DFT results

## K3BiNp2Se6 [C2/m]
r2SCAN+rVV10 shifted to the HSE06 gap results
static refractive index n(0): 2.44
ion-clamped dielectric constant: 5.96
RI at 589 nm: 2.67
zero-frequency electronic birefringence Δn(0): 0.269
Δn at 589 nm: 0.474
energy at which direct absorption first reaches 1 per micrometre: 2.50 eV

## LiBaP [P6₃/mmc]
r2SCAN+rVV10 shifted to the HSE06 gap results
static refractive index n(0): 2.72
ion-clamped dielectric constant: 7.38
RI at 589 nm: 3.34
zero-frequency electronic birefringence Δn(0): 0.212
Δn at 589 nm: 0.167
energy at which direct absorption first reaches 1 per micrometre: 1.72 eV

## Li₂UPuN₄ [I-4m2]
r2SCAN shifted to the HSE06 gap results
static refractive index n(0): 2.87
ion-clamped dielectric constant: 8.22
RI at 589 nm: 3.31
zero-frequency electronic birefringence Δn(0): 0.079
Δn at 589 nm: 0.178
energy at which direct absorption first reaches 1 per micrometre: 2.34 eV

## LaAgI4 [C2/m]
r2SCAN+rVV10 shifted to the HSE06 gap results
static refractive index n(0): 2.17
ion-clamped dielectric constant: 4.70
RI at 589 nm: 2.28
zero-frequency electronic birefringence Δn(0): 0.061
Δn at 589 nm: 0.085
energy at which direct absorption first reaches 1 per micrometre: 3.24 eV

## Cs2Rb3UO6 [C2/m]
r2SCAN shifted to the HSE06 gap results
static refractive index n(0): 2.24
ion-clamped dielectric constant: 5.00
RI at 589 nm: 1.96
zero-frequency electronic birefringence Δn(0): 0.337
Δn at 589 nm: 0.477
energy at which direct absorption first reaches 1 per micrometre: 0.90 eV

## Ba2ZnS3 [Pnma]
r2SCAN+rVV10 shifted to the HSE06 gap results
static refractive index n(0): 2.24
ion-clamped dielectric constant: 5.03
RI at 589 nm: 2.34
zero-frequency electronic birefringence Δn(0): 0.043
Δn at 589 nm: 0.052
Abbe value: 17

## SnOF2 [Pca21]
r2SCAN+rVV10 shifted to the HSE06 gap results
static refractive index n(0): 1.70
ion-clamped dielectric constant: 2.90
RI at 589 nm: 1.73
zero-frequency electronic birefringence Δn(0): 0.009
Δn at 589 nm: 0.009
Abbe value: 38

## NaSmSiO₄ [Pnma]
r2SCAN shifted to the HSE06 gap results
static refractive index n(0): 1.68
ion-clamped dielectric constant: 2.82
RI at 589 nm: 1.70
zero-frequency electronic birefringence Δn(0): 0.038
Δn at 589 nm: 0.041
Abbe value: 57

## NaBiWMoO8 [I-4]
r2SCAN shifted to the HSE06 gap results
static refractive index n(0): 2.20
ion-clamped dielectric constant: 4.85
RI at 589 nm: 2.28
zero-frequency electronic birefringence Δn(0): 0.058
Δn at 589 nm: 0.067
Abbe value: 22

## C₈H₉N₃O₂S₂ [P-1]
r2SCAN+rVV10 shifted to the HSE06 gap results
static refractive index n(0): 1.88
ion-clamped dielectric constant: 3.53
RI at 589 nm: 1.96
zero-frequency electronic birefringence Δn(0): 0.540
Δn at 589 nm: 0.680
Abbe value: 13

## Co₂PaUO₈ [I-4m2]
r2SCAN+U shifted to the HSE06 gap results
static refractive index n(0): 2.36
ion-clamped dielectric constant: 5.56
RI at 589 nm: 2.54
zero-frequency electronic birefringence Δn(0): 0.132
Δn at 589 nm: 0.170
energy at which direct absorption first reaches 1 per micrometre: 2.50 eV

## NiAlAtO₆ [P4₂nm]
r2SCAN+U shifted to the HSE06 gap results
static refractive index n(0): 2.52
ion-clamped dielectric constant: 6.34
RI at 589 nm: 3.15
zero-frequency electronic birefringence Δn(0): 0.051
Δn at 589 nm: 0.228
energy at which direct absorption first reaches 1 per micrometre: 1.35 eV

## ZrS₂IBr [P-1]
r2SCAN+rVV10 shifted to the HSE06 gap results
static refractive index n(0): 2.37
ion-clamped dielectric constant: 5.60
RI at 589 nm: 2.57
zero-frequency electronic birefringence Δn(0): 0.130
Δn at 589 nm: 0.174
energy at which direct absorption first reaches 1 per micrometre: 2.30 eV

## AgSbSeS [R3m]
r2SCAN+rVV10 shifted to the HSE06 gap results
static refractive index n(0): 3.13
ion-clamped dielectric constant: 9.81
RI at 589 nm: 4.77
zero-frequency electronic birefringence Δn(0): 0.446
Δn at 589 nm: 1.769
energy at which direct absorption first reaches 1 per micrometre: 1.93 eV

## Na₂HgS₂ [Pbca]
r2SCAN shifted to the HSE06 gap results
static refractive index n(0): 2.08
ion-clamped dielectric constant: 4.35
RI at 589 nm: 2.18
zero-frequency electronic birefringence Δn(0): 0.379
Δn at 589 nm: 0.438
Abbe value: 15

## Rb₄KTl₃Br₈ [R-3m]
r2SCAN+rVV10 shifted to the HSE06 gap results
static refractive index n(0): 1.80
ion-clamped dielectric constant: 3.26
RI at 589 nm: 1.85
zero-frequency electronic birefringence Δn(0): 0.008
Δn at 589 nm: 0.009
Abbe value: 23

## RbTl₂BrF₂ [P2₁/m]
r2SCAN+rVV10 shifted to the HSE06 gap results
static refractive index n(0): 1.96
ion-clamped dielectric constant: 3.83
RI at 589 nm: 2.04
zero-frequency electronic birefringence Δn(0): 0.095
Δn at 589 nm: 0.116
Abbe value: 16

## Cu₂O [I4₁/amd]
r2SCAN shifted to the HSE06 gap results
static refractive index n(0): 3.27
ion-clamped dielectric constant: 10.7
RI at 589 nm: 4.39
zero-frequency electronic birefringence Δn(0): 0.330
Δn at 589 nm: 1.409
energy at which direct absorption first reaches 1 per micrometre: 1.49 eV
observed: Cu2O (amorphous): refractive index = 2.963 (at 486 nm, artificial); Cu2O (cubic, Pn-3m): electronic permittivity = 6.5

## AgReO₂F₄ [P-42₁m]
r2SCAN+rVV10 shifted to the HSE06 gap results
static refractive index n(0): 1.81
ion-clamped dielectric constant: 3.29
RI at 589 nm: 1.86
zero-frequency electronic birefringence Δn(0): 0.017
Δn at 589 nm: 0.018
Abbe value: 25

## Rb₂TlMo₃F₁₂ [C2/m]
r2SCAN+U shifted to the HSE06 gap results
static refractive index n(0): 1.58
ion-clamped dielectric constant: 2.49
RI at 589 nm: 1.60
zero-frequency electronic birefringence Δn(0): 0.034
Δn at 589 nm: 0.034
Abbe value: 37

## CoMn₂O₆ [C2/m]
r2SCAN+U+rVV10 shifted to the HSE06 gap results
static refractive index n(0): 2.60
ion-clamped dielectric constant: 6.76
RI at 589 nm: 2.82
zero-frequency electronic birefringence Δn(0): 0.564
Δn at 589 nm: 0.670
energy at which direct absorption first reaches 1 per micrometre: 2.82 eV

## SrCuScSe₃ [P2₁/m]
r2SCAN shifted to the HSE06 gap results
static refractive index n(0): 2.63
ion-clamped dielectric constant: 6.92
RI at 589 nm: 2.95
zero-frequency electronic birefringence Δn(0): 0.180
Δn at 589 nm: 0.342
energy at which direct absorption first reaches 1 per micrometre: 2.16 eV

## BaCeW2N6 [Amm2]
r2SCAN shifted to the HSE06 gap results
static refractive index n(0): 3.40
ion-clamped dielectric constant: 11.5
RI at 589 nm: 3.86
zero-frequency electronic birefringence Δn(0): 0.547
Δn at 589 nm: 0.531
energy at which direct absorption first reaches 1 per micrometre: 1.14 eV

## γ-BiB₃O₆
r2SCAN shifted to the HSE06 gap results
static refractive index n(0): 1.96
ion-clamped dielectric constant: 3.85
RI at 589 nm: 2.00
zero-frequency electronic birefringence Δn(0): 0.047
Δn at 589 nm: 0.050
Abbe value: 40
observed: BiB3O6 (C2): refractive index = 1.919 (single crystal, greatest principal value); BiB3O6 (monoclinic, C2): electronic permittivity = 2.9 (single crystal, along b, 300 K, polarized IR reflectivity)